DFT results

* trigonal GaInN4Sc2 (P3m1, #156): PBE E_f -0.87 eV/atom
* tetragonal CoPdSi4 (I4_1/amd, #141): PW91 (remark: doubtful: it includes the strain energy of another functional's geometry) E_f -0.31 eV/atom
* tetragonal AlN4Sc2Y (I4/mmm, #139): r²SCAN E_f -1.76 eV/atom
* ZrTiO4 (P-4m2): PBEsol E_f -3.22 eV/atom; vs experiment: ZrTiO4 (alloy, Pbcn): formation enthalpy = -2024 kJ/mol, or -3.497 eV/atom (298 K, oxide-melt solution calorimetry)
* InAlPAs (P3m1): PBE+SOC (remark: doubtful: it includes the strain energy of another functional's geometry) E_f -0.36 eV/atom
* SnGe2Si3N8 (C2): r²SCAN (remark: doubtful) E_f -0.57 eV/atom
* rock-salt YAs (Fm-3m): PBEsol E_f -1.59 eV/atom; vs experiment: formation enthalpy = -77.4 kcal/mol (NaCl structure)
* CaCNAs (R3m): vdW-DF-cx (remark: doubtful: it includes the strain energy of another functional's geometry) E_f -0.32 eV/atom